{"compound": "orthorhombic tantalum tungsten silicide TaWSi4", "space_group": "Cmmm", "system": "-0.75% strain applied along the [001] axis", "method": "PBEsol", "remark": "without LO-TO splitting", "top zone-centre optical mode [1/cm]": 403}
{"compound": "hexagonal intermetallic TiAl", "space_group": "P-6m2", "method": "r2SCAN", "remark": "without LO-TO splitting", "top zone-centre optical mode [1/cm]": 353}
{"compound": "orthorhombic Ga", "space_group": "Cmce", "system": "-1% (100) biaxial strain", "method": "PBEsol", "remark": "doubtful: the k-mesh, or the interpolation on it, may be too coarse; without LO-TO splitting", "top zone-centre optical mode [1/cm]": 242, "experimental value": "unstrained Ga (Cmce): highest zone-centre phonon = 246 cm⁻¹ (Raman scattering)"}
{"compound": "rhombohedral ordered Ga0.4Al0.6As", "space_group": "R3m", "method": "PET-OMAD-S (machine-learned potential)", "remark": "without LO-TO splitting", "top zone-centre optical mode [1/cm]": 372}
{"compound": "tetragonal InLiO2", "method": "PBEsol", "remark": "without LO-TO splitting", "top zone-centre optical mode [1/cm]": 544}
{"compound": "trigonal intermetallic MoRhNi2", "space_group": "P3m1", "method": "SevenNet-0 (machine-learned potential)", "remark": "without LO-TO splitting", "top zone-centre optical mode [1/cm]": 250}
{"compound": "rhombohedral ZnCaC2O6", "space_group": "R-3", "method": "PBEsol", "remark": "without LO-TO splitting", "top zone-centre optical mode [1/cm]": 1413}
{"compound": "rhombohedral scandium bismuth aluminum oxide Sc2BiAlO6", "space_group": "R3", "method": "SevenNet-l3i5 (machine-learned potential)", "remark": "without LO-TO splitting", "top zone-centre optical mode [1/cm]": 646}